First-principles data

HSE06+D3 run on C6H5NO2 in P-1, at 2 GPa finished: cell parameter a = 6.100 angstrom, crystallographic density Dx = 1.701 g/cm^3, average distance from each atom to its closest neighbor = 1.138 angstrom, shortest bond length from C to its first coordination sphere = 1.077 angstrom, ΔV/V0 = -10.30 %
r2SCAN run on CaAg2 in Imma, -1% biaxial strain in the (001) plane finished: cell parameter a = 4.635 angstrom, unit-cell edge length b = 7.220 angstrom, unit-cell parameter c = 8.211 angstrom, crystallographic density Dx = 6.184 g/cm^3, average distance from each atom to its closest neighbor = 2.899 angstrom, shortest bond length from Ca to its first coordination sphere = 3.220 angstrom; vs measured: CaAg2 (Imma): a = 4.68, b = 7.26, c = 8.14 Å (diffraction, on the paper's own axes)
PBEsol run on Zn₃Hg₃S₂Se₄ in #156 finished: cell parameter a = 4.087 angstrom, unit-cell parameter c = 20.32 angstrom, crystallographic density Dx = 6.655 g/cm^3, average distance from each atom to its closest neighbor = 2.468 angstrom
PBEsol run on FeCoSi in Pnma, +1.2% biaxial strain in the (010) plane finished: cell parameter a = 4.857 angstrom, unit-cell edge length b = 3.684 angstrom, unit-cell parameter c = 7.119 angstrom, crystallographic density Dx = 7.450 g/cm^3, average distance from each atom to its closest neighbor = 2.309 angstrom, shortest bond length from Co to its first coordination sphere = 2.282 angstrom; vs measured: FeCoSi (Pnma): a = 4.942, b = 3.776, c = 7.172 Å (powder, Guinier X-ray diffraction, on the paper's own axes)